ZnIn2SnN4 (I-42m)
functional: r2SCAN meta-GGA
calculated E_g^dir: 0.11 eV

Cs2AgAlF6 (R-3m)
functional: r2SCAN+rVV10
calculated E_g: 4.04 eV

Cu3Al (P63/mmc)
functional: r2SCAN meta-GGA
E_f: -0.20 eV atom⁻¹
expt.: Cu3Al (phase not stated): formation enthalpy = -16.8 kcal/mol (298 K)

Rb2Se3 (Cmc21)
functional: r2SCAN+rVV10
E_f: -0.97 eV atom⁻¹

TlAg5CdSe4 (Cm)
functional: r2SCAN+rVV10
remark: without LO-TO splitting
highest-frequency Γ mode without LO–TO splitting: 208 cm^-1

NaCrTe2 (P-3m1)
functional: r2SCAN+rVV10
remark: the magnetic order is undecided
magnetic moment per atom: 0.00 μ_B/atom
expt.: saturation moment per atom = 0.65 μB (single crystal, in a saturating field, 2 K, SQUID magnetometry)

BaCaRh2H6 (P4mm)
functional: r2SCAN meta-GGA
resistivity ρ at 300 K: 3.4 μΩ-cm

gallium aluminum chloride GaAlCl4 (#85)
functional: r2SCAN+D4
E_f: -1.49 eV atom⁻¹

LaZn2Ga2 intermetallic (#139)
functional: r2SCAN meta-GGA
electrical resistivity of a square nanowire 8 nm wide at 300 K (r2SCAN): 32.3 μΩ-cm

ruthenium osmium boride RuOsB2 (#187)
functional: r2SCAN meta-GGA
ρ_calc: 12.74 g/cm³
energy relative to the most stable decomposition products: 0 meV per atom
cohesive energy: 6.97 eV atom⁻¹
density of states at the Fermi level: 0.23 per eV per atom

AgCsH2O2 (#5)
functional: r2SCAN meta-GGA
E_f: -1.00 eV atom⁻¹

Cl2O11Te4Zr2 (#2)
functional: r2SCAN+rVV10
E_f: -1.96 eV atom⁻¹